Simulation summary

ordered Sr0.5Ca0.5HfO3 (P42/nmc, #137) by r2SCAN+rVV10 -> enthalpy of formation -3.71 eV/atom
SrLa8Zr7N16 (103) surface (P-1, #2) by r²SCAN -> E_vac − E_F 1.58 eV
Sr2CuTeF3 (P4/nmm) by r²SCAN -> enthalpy of formation -3.02 eV/atom
beta-tin(II) selenide by optB86b-vdW -> mean atomic volume 26.6 A^3/atom; vs lab value: SnSe (Fm-3m): volume 27.27 Å³/atom (diffraction)